Calculated properties

We ran MACE-MPA-0 (machine-learned potential) on ZrSr2GeO6 (Amm2) and found that its formation enthalpy is -2.9 eV/atom.

We ran PET-OMat-S (machine-learned potential) on Bi2ZnK4 (C2221) and found that its volume per atom is 43 Å^3/atom. In experiments on it, the volume is 40.82 Å³/atom (293 K, diffraction).

We ran RPBE on VGaS4 (Cmmm) (at a pressure of 7.5 GPa) and found that its electronic DOS in a window of about ±0.2 eV centered on the Fermi energy is 0.387 states/eV per atom.

We ran SevenNet-l3i5 (machine-learned potential) on ZrAl2CaO6 (R32) and found that its lowest zone-centre optic mode frequency (negative when imaginary) is -186.2 cm-1.

We ran GGA-PBEsol on γ-CuTi-type AgTi and found that its volume per atom is 17 Å^3/atom. Experimentally, AgTi (P4/mmm) has a volume of 17.17 Å³/atom (diffraction).

We ran GGA-PBEsol on ordered Sc0.5In0.5N (R-3m) ((10-10)-plane biaxial strain: +1%) and found that its lowest zone-centre optic mode frequency (negative when imaginary) is 121.1 cm-1.

When 33R-silicon carbide (uniaxial [0001] strain of +1.6%, laterally clamped) is calculated with GGA-PBEsol, the average nearest-neighbor distance is 1.891 angstrom, the shortest C–neighbor distance in the first coordination shell is 1.890 angstrom and the longest C bond length in the first coordination shell is 1.917 angstrom.

When titanium monotelluride (TiTe) (Fm-3m) is calculated with GGA-PBEsol (remark: not the ground state), the electronic DOS in a window of about ±0.2 eV centered on the Fermi energy is 1.547 states/eV per atom, the near-E_F spin polarization is 26.66 % and the largest single-site spin moment (m_max) is 0.469 μ_B.

When yttrium orthoaluminate (YAlO3) (R32) ((0001)-plane biaxial strain: -2%) is calculated with r²SCAN, the volume per atom is 11 Å^3/atom. In experiments on unstrained YAlO3 (P63/mmc), the volume is 12.34 Å³/atom (diffraction).

We ran rev-vdW-DF2 on α-tin monoselenide and found that its Hill shear modulus is 18.35 GPa, its VRH Young's modulus is 45.63 GPa and its Poisson's ratio ν_H in the Hill approximation is 0.243. When SnSe (Pnma) is measured, the shear modulus is 16 GPa (α), the Young's modulus is 26.4 GPa (ultrasonic pulse echo) and the Poisson's ratio is 0.22 (α).

When rock salt lithium bromide (at a pressure of 6 GPa) is calculated with HSE06@PBE, the computed smallest direct gap is 7.013 eV. Experimentally, LiBr (Fm-3m) at ambient pressure has a band gap of 7.6 eV.

We ran GGA-PBEsol on Al3ZnEu2 (R-3m) and found that its density is 6.079 g/cc, its average nearest-neighbor distance is 2.936 angstrom, its unit-cell parameter a is 5.616 angstrom, its length of lattice vector c is 13.51 angstrom and its avg. NN distance at the Zn site (6 neighbors) is 2.774 angstrom.

When ordered InP0.75Sb0.25 (Amm2) is calculated with SevenNet-0 (machine-learned potential), the Hill shear modulus is 17.40 GPa, the VRH Young's modulus is 46.18 GPa, the Poisson's ratio ν_H in the Hill approximation is 0.327, the H_V (empirical estimate) is 2.627 GPa, the aggregate compressional wave velocity V_P is 3.738 km/s and the transverse acoustic velocity v_T in polycrystalline form is 1.894 km/s.

We ran GGA-PBE on Ni2EuAs2 (I4/mmm) ((001)-plane biaxial strain: -0.8%) and found that its volume per atom is 17 Å^3/atom.

When ordered In0.6Ga0.4Sb (R3m) ((0001)-plane biaxial strain: +1.5%) is calculated with GGA-PBEsol, the volume per atom is 33 Å^3/atom.

We ran optB86b-vdW on V3WO8 (Cmmm) (remark: doubtful: it includes the strain energy of another functional's geometry) and found that its formation enthalpy is -2.5 eV/atom.

We ran DFT-LDA on Mo2WNbS8 (Pmm2) and found that its electronic DOS in a window of about ±0.4 eV centered on the Fermi energy is 0.298 states/eV per atom.

We ran GGA-PBE on NiPtCo (Imm2) ((001)-plane biaxial strain: -1%) and found that its electronic DOS in a window of about ±0.2 eV centered on the Fermi energy is 0.948 states/eV per atom, its mean magnitude of the group velocity on the Fermi surface is 3.258 10⁵ m/s, its near-E_F spin polarization is -62.23 %, its largest single-site spin moment (m_max) is 1.951 μ_B, its elastic strain energy is 3.283 meV atom⁻¹ and its average in-plane stress (tensile positive) is -3.783 GPa.

When Pb2HfZrO6 (P4/mmm) is calculated with GGA-PBEsol, the volume per atom is 14 Å^3/atom.

When selenium (Se) (Pmma) ((001)-plane biaxial strain: -3%) is calculated with PBE+D3(BJ), the volume per atom is 22 Å^3/atom. As measured, unstrained Se (P21/c) has a volume of 28.47 Å³/atom (173 K, diffraction).

When Pb2ZrSnO6 (Amm2) (at 3 GPa) is calculated with PBE0@PBE, the computed band gap is 4.5 eV.

When Cu4Na2S3 (C2/m) ((010)-plane biaxial strain: +2.4%) is calculated with r²SCAN, the unit-cell parameter a is 16.36 angstrom, the lattice constant b is 3.746 angstrom, the length of lattice vector c is 10.44 angstrom, the density is 4.324 g/cc, the average nearest-neighbor distance is 2.426 angstrom and the shortest Cu–neighbor distance in the first coordination shell is 2.259 angstrom. As measured, Cu4Na2S3 (C2/m) has a = 15.63, b = 3.86, c = 10.33 Å (diffraction, on the paper's own axes). As measured, unstrained Cu4Na2S3 (Ag4K2S3 type, C2/m) has a density of 4.45 g/cm³ (single crystal, directly measured density).

We ran r²SCAN on AlGaBN3 (P3m1) (at a pressure of 12 GPa) and found that its hole effective mass m_h* harmonically averaged over directions is 0.589 m₀.

When HfZrO4 (P-4m2) is calculated with GW (G0W0@LDA), the computed band gap is 6.0 eV.

We ran MACE-MPA-0+D3(BJ) (machine-learned potential) on Cd3Te3O10 (P21) (remark: without LO-TO splitting) and found that its maximum zone-center phonon frequency (no LO-TO splitting) is 739 cm-1.

When Ta2TiSi6 (C222) (-3% strain applied along the [010] axis) is calculated with PW91, the electronic DOS in a window of about ±0.2 eV centered on the Fermi energy is 0.236 states/eV per atom.

When InFe2Tm (Fm-3m) is calculated with GGA-PBEsol, the net spin moment is 1.4 μB per atom.

When magnesium germanium nitride (MgGeN2) (P3m1) is calculated with PBEsol+D3(BJ), the formation enthalpy is -0.7 eV/atom.

We ran optB86b-vdW on CsW2O6 (Fd-3m) and found that its electronic DOS in a window of about ±0.4 eV centered on the Fermi energy is 0.506 states/eV per atom.

When Ni3PtSi4 (Cmc21) is calculated with GGA-PBEsol, the computed band gap is 0.0 eV.

When ordered Sn0.125Si0.875 (Pm) ((001)-plane biaxial strain: +0.5%) is calculated with PET-OMat-S (machine-learned potential), the volume per atom is 22 Å^3/atom.

We ran DFT-LDA on Cs2SnGeCl6 (P4/mmm) (at 8 GPa) and found that its volume per atom is 25 Å^3/atom.